At the DFT-r2SCAN level, Mn3Pd [No. 123] shows a highest magnetic moment on any atom of 3.96 μ_B, a saturation magnetisation μ_0M_s of 0.00 T, an absolute spin polarisation at the Fermi level of 0.00 % and a lowest energy among non-FM spin configurations, referenced to FM of -230 meV per magnetic atom.
According to DFT-r2SCAN, CuGaTi6 [No. 139] has a highest magnetic moment on any atom of 0.84 μ_B, a saturation magnetisation μ_0M_s of 0.00 T, an absolute spin polarisation at the Fermi level of 0.00 % and a lowest energy among non-FM spin configurations, referenced to FM of -28 meV per magnetic atom.
At the DFT-r2SCAN level, Ba8Sc2Cr4Hf5Ge2V2O20 [P4/mmm] (remark: the magnetic order is undecided) shows a highest magnetic moment on any atom of 2.52 μ_B, a saturation magnetisation μ_0M_s of 0.11 T and an absolute spin polarisation at the Fermi level of 26 %.
In the lab, KFeO2 (Pbca) shows an ordered moment of 3.91 μB (for Fe). According to DFT-r2SCAN, potassium monoferrite (KFeO2) [No. 122] has a highest magnetic moment on any atom of 3.50 μ_B, a saturation magnetisation μ_0M_s of 0.00 T and a lowest energy among non-FM spin configurations, referenced to FM of -441 meV per magnetic atom.
At the DFT-r2SCAN level, Al4TiV [No. 109] (remark: the magnetic order is undecided) shows a highest magnetic moment on any atom of 0.54 μ_B, a saturation magnetisation μ_0M_s of 0.00 T, an absolute spin polarisation at the Fermi level of 0.00 % and a lowest energy among non-FM spin configurations, referenced to FM of -1 meV per magnetic atom.
According to DFT-r2SCAN, Li4Mn4CN2S [P4/mmm] has a highest magnetic moment on any atom of 3.41 μ_B, a saturation magnetisation μ_0M_s of 0.00 T and a lowest energy among non-FM spin configurations, referenced to FM of -450.4 meV per magnetic atom.
At the r2SCAN+rVV10 level, MoO4Sn2 [No. 129] shows a highest magnetic moment on any atom of 0.62 μ_B, a saturation magnetisation μ_0M_s of 0.00 T, an absolute spin polarisation at the Fermi level of 0.00 % and a lowest energy among non-FM spin configurations, referenced to FM of -47 meV per magnetic atom.
According to DFT-r2SCAN, Ge4Mn6Sc3Si2Ti3 [No. 189] has a highest magnetic moment on any atom of 3.06 μ_B, a saturation magnetisation μ_0M_s of 0.60 T, an absolute spin polarisation at the Fermi level of 4 % and a lowest energy among non-FM spin configurations, referenced to FM of 47 meV per magnetic atom.
According to DFT-r2SCAN, Mg2N15Sc2Ti5V6 [No. 12] has a highest magnetic moment on any atom of 1.37 μ_B, a saturation magnetisation μ_0M_s of 0.00 T, an absolute spin polarisation at the Fermi level of 0.00 % and a lowest energy among non-FM spin configurations, referenced to FM of -179 meV per magnetic atom.
According to DFT-r2SCAN, GaO4Tc [No. 109] (remark: the magnetic order is undecided) has a highest magnetic moment on any atom of 1.15 μ_B, a saturation magnetisation μ_0M_s of 0.37 T, an absolute spin polarisation at the Fermi level of 100 % and a lowest energy among non-FM spin configurations, referenced to FM of 2 meV per magnetic atom.
According to r2SCAN+U, Mn3MoO6 [Ia-3] has a highest magnetic moment on any atom of 3.59 μ_B, a saturation magnetisation μ_0M_s of 1.56 T, an absolute spin polarisation at the Fermi level of 100 % and a lowest energy among non-FM spin configurations, referenced to FM of 33 meV per magnetic atom.
At the r2SCAN+U level, Fe11O16 [No. 74] shows a highest magnetic moment on any atom of 3.96 μ_B, a saturation magnetisation μ_0M_s of 0.00 T and a lowest energy among non-FM spin configurations, referenced to FM of -254 meV per magnetic atom.
According to DFT-r2SCAN, Cu4IrO4 [No. 87] has a highest magnetic moment on any atom of 0.68 μ_B, a saturation magnetisation μ_0M_s of 0.00 T, an absolute spin polarisation at the Fermi level of 0.00 % and a lowest energy among non-FM spin configurations, referenced to FM of -19 meV per magnetic atom.
At the r2SCAN+U level, AcFe3O7Sr [No. 4] shows a highest magnetic moment on any atom of 3.72 μ_B, a saturation magnetisation μ_0M_s of 0.00 T and a lowest energy among non-FM spin configurations, referenced to FM of -164 meV per magnetic atom.
At the DFT-r2SCAN level, diiron trisulfide (Fe2S3) [No. 9] shows a highest magnetic moment on any atom of 3.35 μ_B, a saturation magnetisation μ_0M_s of 0.00 T and a lowest energy among non-FM spin configurations, referenced to FM of -554.6 meV per magnetic atom.
At the DFT-HSE06 level, Ca2Fe2TaN5 [P21] shows a highest magnetic moment on any atom of 3.64 μ_B, a saturation magnetisation μ_0M_s of 0.00 T and a lowest energy among non-FM spin configurations, referenced to FM of -293 meV per magnetic atom.
At the r2SCAN+rVV10 level, Ni2Sb2Se5 [Cmc21] shows a highest magnetic moment on any atom of 1.22 μ_B, a saturation magnetisation μ_0M_s of 0.00 T and a lowest energy among non-FM spin configurations, referenced to FM of -121 meV per magnetic atom.
According to DFT-r2SCAN, ScMg2Si2 [P21/m] has a highest magnetic moment on any atom of 0.11 μ_B, a saturation magnetisation μ_0M_s of 0.01 T and an absolute spin polarisation at the Fermi level of 1 %.
According to r2SCANh, niobium(IV) oxide (NbO2) [No. 2] (remark: the magnetic order is undecided) has a highest magnetic moment on any atom of 0.32 μ_B, a saturation magnetisation μ_0M_s of 0.03 T and a lowest energy among non-FM spin configurations, referenced to FM of 0.0 meV per magnetic atom.
According to r2SCAN+rVV10, CrCuPt3S5 [No. 2] (remark: the magnetic order is undecided) has a highest magnetic moment on any atom of 2.82 μ_B, a saturation magnetisation μ_0M_s of 0.00 T, an absolute spin polarisation at the Fermi level of 22 % and a lowest energy among non-FM spin configurations, referenced to FM of -1 meV per magnetic atom.
According to DFT-r2SCAN, O8TcTe3 [No. 206] has a highest magnetic moment on any atom of 1.70 μ_B, a saturation magnetisation μ_0M_s of 0.00 T and a lowest energy among non-FM spin configurations, referenced to FM of -24.7 meV per magnetic atom.
According to r2SCAN+U+rVV10, IrO5Ru [No. 20] has a highest magnetic moment on any atom of 0.99 μ_B, a saturation magnetisation μ_0M_s of 0.00 T and an absolute spin polarisation at the Fermi level of 0.00 %.
At the r2SCAN+U level, Cu5F21Li3Na3 [No. 150] shows a highest magnetic moment on any atom of 1.22 μ_B, a saturation magnetisation μ_0M_s of 0.00 T and a lowest energy among non-FM spin configurations, referenced to FM of -76 meV per magnetic atom.
According to DFT-r2SCAN, HfO6Tc2 [No. 12] has a highest magnetic moment on any atom of 1.28 μ_B and a saturation magnetisation μ_0M_s of 0.00 T.